First-principles data

Q: What does TASK give for MgTiIr2 (Fm-3m) (remark: doubtful: the gap is so narrow that the bands may be crossed or inverted)?
A: The computed band gap is 0.13 eV.

Q: What does HSE06@PBE give for vacancy-ordered double perovskite PtCs2Cl6 (No. 225) (at p = 2 GPa)?
A: The computed band gap is 3.14 eV.
In the lab, PtCs2Cl6 (Fm-3m) at ambient pressure shows an optical gap of 2.16 eV (powder).

Task: estimate the r2SCAN result for ordered Mg0.6Zn0.4O (No. 71).
Answer: computed band gap 3.38 eV

Task: estimate the mBEEF result for Al2NP (No. 156) (at p = 3 GPa) (remark: doubtful: so small a gap may close between the k-points).
Answer: computed band gap 0.07 eV